First-principles data

GGA-PBEsol predicts that a neutral Pt interstitial in SnPtTe4 [P2/m] (24-atom cell) has a greatest distance moved by any host atom of 0.548 Å. SevenNet-l3i5+D3(BJ) (machine-learned potential) gives tetragonal ZrSrO3 [I4/mcm] a mean atomic volume of 14.1 Å3/atom. In experiments on ZrSrO3 (Pnma), the volume is 13.79 Å³/atom (diffraction). GGA-PBE gives the (010) surface plane of W2TiZrN2 [Amm2] (thickness t = 10.6 Å) (remark: doubtful: the cells may differ in a second way, such as a distortion that only some of them made, so their differences needn't come from the stated change) a WF of 4.23 eV. GGA-PBE gives the (010) surface of Ta3CN2 [Amm2] (4.6 Å film) an electronic density of states near the Fermi level (within about 0.2 eV) of 1.060 states/eV per atom. rev-vdW-DF2 predicts that an ultrathin sheet of ordered W0.5Mo0.5Te2 [C2/m] (N = 2 layers) has an ionisation energy of 4.97 eV. GGA-PBEsol gives the (010) surface of MgZn2O3 [Imm2] (19.4 Å film) an electron affinity χ of 4.72 eV. MACE-MPA-0 (machine-learned potential) gives the (110) surface of CsI [Fm-3m] (13.9 Å film) a γ_surf of 0.18 J m⁻². revPBE predicts that a neutral Si-on-V antisite in ScVSi2S2 [P4mm] (24-atom cell, from the pure elements) (remark: doubtful: it includes the strain energy of another functional's geometry) has a formation enthalpy of 2.59 eV.